DFT results

At the DFT-r2SCAN level, the (100) N4 Nb3 Ta1 surface [#44] (4.4 Å thick film) shows a work function Φ of 3.96 eV.
According to DFT-PBE, the (010) Al4 As4 In1 Sb1 surface [#44] (6.2 Å thick film) has a work function Φ of 4.87 eV.
According to r²SCAN+rVV10, a Se dopant on an As site in a sheet of As1 Bi1 In2 (25% Se doping) has a density of states N(E) averaged over approximately EF ± 0.4 eV of 0.199 states/eV per atom.
At the vdW-DF level, HfZrS4 [P21/m] shows a directional harmonic mean hole mass ⟨1/mh*⟩⁻¹ of 0.644 m_e.
At the r²SCAN+D3(BJ) level, a (110) slab of tiemannite (mercuric selenide) (6.6 Å thick film) shows a conduction band minimum below the vacuum level of 4.53 eV.
According to revTPSS, C1 N2 Ti3 [#11] has a density of states N(E) averaged over approximately EF ± 0.4 eV of 0.333 states/eV per atom.
According to DFT-PBEsol, a (110) slab of In₂Si₂O₇ (indium pyrosilicate) [#12] (5.2 Å thick film) has an average nearest-neighbor distance of 1.722 Å, a separation of the film's two opposite outermost atomic planes of 4.194 Å and a shortest interatomic distance of 1.637 Å.
According to PBE+D3(BJ), a neutral Se interstitial in S1 Sb4 Se1 Te4 [#1] (simulation box of 30 atoms) (remark: doubtful: the k-points may have missed a band edge, or a crossing of bands) has a calculated largest energy gap near the Fermi level of 0.253 eV and a calculated HOMO-LUMO gap of 0.253 eV.
At the DFT-HSE06 level, a neutral S vacancy in WMoS2Se2 [P-6m2] (under -1.5% of biaxial strain in the (0001) plane (on the ordered crystal's own axes), 24-atom cell) shows a calculated largest energy gap near the Fermi level of 0.933 eV and a calculated HOMO-LUMO gap of 0.933 eV. Experiment gives WMoS2Se2 (alloy, P63/mmc) an optical gap of 1.74 eV (nanostructure, UV-Vis absorbance).
At the PET-OMat-S+D3(BJ) (machine-learned potential) level, a sheet of In2SeS [P3m1] (3 layers) shows an energy of cleavage of 0.31 J/m2.
At the DFT-r2SCAN level, N3 Sc2 Y1 [#10] shows an a-axis lattice constant of 5.697 Å, a lattice constant b of 3.290 Å and a unit-cell parameter c of 8.054 Å.
According to DFT-PBEsol, a (001) slab of RuO₂ (ruthenium oxide) [#136] (6.2 Å thick film) has a density of states N(E) averaged over approximately EF ± 0.2 eV of 0.572 states/eV per atom.
At the PET-OMat-S+D3(BJ) (machine-learned potential) level, a Br dopant on a S site in greenockite (cadmium(II) sulfide) (sublattice concentration 1/18) shows an energy of substitution of 0.21 eV.
According to DFT-r2SCAN, the (112̄0) wurtzite indium(III) phosphide surface [#186] (6.3 Å thick film) has an average nearest-neighbor distance of 2.525 Å, a separation of the film's two opposite outermost atomic planes of 4.560 Å and a shortest interatomic distance of 2.496 Å.
At the PBE+D3(BJ) level, a sheet of Hf2TiS6 [C2/m] (1 layer) shows an IP of 6.12 eV.
At the DFT-PBE level, O1 Pt3 S5 Zn1 [#38] shows a density of 7.537 g/cm³, an average nearest-neighbor distance of 2.248 Å, an a-axis lattice constant of 3.622 Å, a lattice constant b of 8.174 Å, a unit-cell parameter c of 12.30 Å and a mean bond length at the O site for 3-fold coordination of 2.124 Å.